PET-OMAD-S (machine-learned potential) gives AuAgBiSe3 (P21/m) an average volume per atom of 23.4 Å^3/atom. MACE-MPA-0 (machine-learned potential) predicts that the (100) face of ZrRh2 (Pnma) (thickness t = 11.1 Å) has an E_surf of 2.07 J/m2. DFT (PBEsol) gives FrYO2 (P63/mmc) an elastic tensor component C13 of 34.46 GPa, an elastic tensor component C33 of 150.9 GPa, an elastic tensor component C44 of 21.05 GPa, a VRH Poisson's ratio of 0.291, a v_L (polycrystal) of 4.318 km s⁻¹ and an aggregate shear-wave velocity V_S of 2.346 km s⁻¹. DFT (PBEsol) gives the (010) face of AgBi2S3Cl (P21/m) (thickness t = 7.9 Å) an average nearest-neighbor distance of 2.535 Å, a slab thickness between the outermost nuclei of 6.813 Å and a shortest interatomic contact of 2.377 Å. r²SCAN+rVV10 gives Si substituting for Ga in MgGa (P-6m2) (1 in 18) (remark: doubtful) a DOS within ~0.4 eV of E_F of 0.318 states/eV per atom. r2SCAN meta-GGA predicts that a neutral Al-on-Ni antisite (Al_Ni) (site 1 of 3) in Ru2CoNi3Al6 (P3m1) (36-atom host supercell) has a DOS within ~0.4 eV of E_F of 0.376 states/eV per atom. DFT (PBEsol) gives Ca3PdNi (P21/m) an average volume per atom of 24.1 Å^3/atom. HISS predicts that the (110) face of AuAlS2 (P2/c) (thickness t = 12.6 Å) has an E_vac − E_VBM of 6.86 eV. DFT (PBEsol) predicts that the (001) face of NbW6Mo5 (Immm) (thickness t = 6.7 Å) has an E_vac − E_F of 4.86 eV. PBEsol+DMFT gives Ga substituting for Mn in MnCo2Al (Fm-3m) (1 in 8) a largest long-lived d-shell local moment in the paramagnetic state of 3.279 μB and a highest instantaneous on-site magnetic moment of the d electrons of 3.493 μB. r²SCAN+rVV10 gives Rh on the Ni site (Rh_Ni) in ε-FeSi-type nickel monosilicide (1 out of 16) a DOS within ~0.4 eV of E_F of 0.313 states/eV per atom. DFT (PBEsol) predicts that Sr4SiGeF16 (C2/m) has a calculated band gap of 5.51 eV. HSE06+D3 predicts that a sheet of Hf4ZrS8Te2 (C2/m) (1 layer) has a calculated minimum direct band gap of 0.790 eV. vdW-DF predicts that a neutral O vacancy (Vac_O) (site 1 of 3) in trivanadium heptaoxide (Pmmn) (supercell size: 40 atoms, chemical potential limit: O-rich) (remark: doubtful: it includes the strain energy of another functional's geometry) has a formation enthalpy of 2.78 eV. optB88-vdW gives the (100) face of BaGaAl (P4/nmm) (thickness t = 4.4 Å) (remark: doubtful: it includes the strain energy of another functional's geometry) an E_surf of 0.71 J/m2. In experiments on undoped BaPdI4O12 (P1), the band gap is 1.97 eV (UV-vis diffuse reflectance). DFT (PBEsol) predicts that Sn on the I site (Sn_I) (site 3 of 4) in BaPdI4O12 (P1) (12.5% Sn doping) has a calculated largest energy gap near the Fermi level of 1.535 eV and a calculated occupied-unoccupied gap of 0.033 eV. HSE06 hybrid DFT gives the (001) surface of TaW5Mo6 (Immm) (13.4 Å film) an E_vac − E_F of 4.73 eV. DFT (PBEsol) predicts that ScIrGa (P-62m) (remark: without LO-TO splitting) has a highest Γ-point phonon frequency of 259 cm⁻¹. r²SCAN+rVV10 predicts that a neutral W-on-Ta antisite (W_Ta) in Ta3W4Mo (R3) (32-atom host supercell) has a DOS within ~0.4 eV of E_F of 0.687 states/eV per atom. MACE-MPA-0 (machine-learned potential) gives Au on the Ag site (Au_Ag) in KAgF6 (R-3m) (1 out of 4) an energy of substitution of -1.30 eV. DFT (PBEsol) gives β-gadolinium molybdate (P-421m) a ΔH_f of -2.55 eV atom⁻¹. r²SCAN+D3(BJ) predicts that a neutral In-on-Hf antisite (site 1 of 2) in CuInHf2O6 (R3) (40-atom cell) has a largest local spin magnetic moment μ_spin of 0.226 μB. HSE03 gives a thin film exposing the (0001) face of MnIr2Al4 (thickness ≈ 13 Å, indices referred to the ordered cell, In substituted for the outermost Al) a calculated band gap of 0.00 eV. DFT (PBEsol) gives the (100) face of La5CoAu2 (Pbam) (thickness t = 9.0 Å) a DOS within ~0.2 eV of E_F of 1.105 states/eV per atom.